formula; symmetry; system; functional; remark; result; expt.
tetragonal AlTi4N4; I4/m, #87; -; DFT-LDA; -; near-Fermi-level density of states (DOS, window half-width ≈ 0.2 eV) 0.441 states/eV per atom; -
orthorhombic Ca3GeO; Imma, #74; +2% uniaxial strain along [100]; r2SCAN meta-GGA; -; calculated energy gap 0.32 eV; unstrained Ca3GeO (Imma): band gap = 0.8 eV (powder, diffuse reflectance)
L12 Pt3Cr; Pm-3m, #221; -; MACE-MPA-0 (machine-learned potential); -; "G_Hill 105.1 GPa; isotropic Young's modulus in the Voigt–Reuss–Hill (VRH) scheme 276.3 GPa; stiffness matrix element C11 357.2 GPa; stiffness matrix element C12 194.4 GPa; stiffness matrix element C44 124.6 GPa; Voigt-Reuss-Hill Poisson ratio ν_VRH 0.315"; -
hexagonal Ga4ScZr; P6/mmm, #191; -; LAK; doubtful: it includes the strain energy of another functional's geometry; formation enthalpy -0.53 eV per atom; -
monoclinic Bi2Hg3S2Cl8; C2/m, #12; -; SevenNet-l3i5+D3(BJ) (machine-learned potential); -; formation enthalpy -0.85 eV per atom; -
rhombohedral CuCsF6; R-3, #148; +1.5% biaxial strain in the (10-10) plane; DD-RSH-CAM; -; calculated lowest direct bandgap 6.204 eV; -
MgLi4P2; P42/mnm; -; HSE06 hybrid DFT; doubtful: it includes the strain energy of another functional's geometry; formation enthalpy -0.69 eV per atom; -
hexagonal Co3Mo; P-6m2, #187; -; PBEsol+DMFT; -; "largest persistent d-electron local moment in the paramagnet 0.750 μB; maximum short-time (τ = 0) d-shell moment 1.745 μB; quasiparticle mass enhancement 1/Z 1.913"; -
Mn2CuGe; P4/mmm; spins up-up-down-down; SCAN+rVV10; -; net magnetic moment μ 0.00 μ_B/atom; -
orthorhombic PtNb; Pnma, #62; -; OFR2; doubtful: it includes the strain energy of another functional's geometry; formation enthalpy -0.58 eV per atom; -
monoclinic C4H3N3; Pc, #7; -; r²SCAN+D3(BJ); doubtful; electron band mass 3.42 mₑ; -
ilmenite-type calcium stannate; -; -3% biaxial strain in the (0001) plane; HSE06 hybrid DFT; -; ε⊥ (normal to the (0001) plane) 2.675 %; -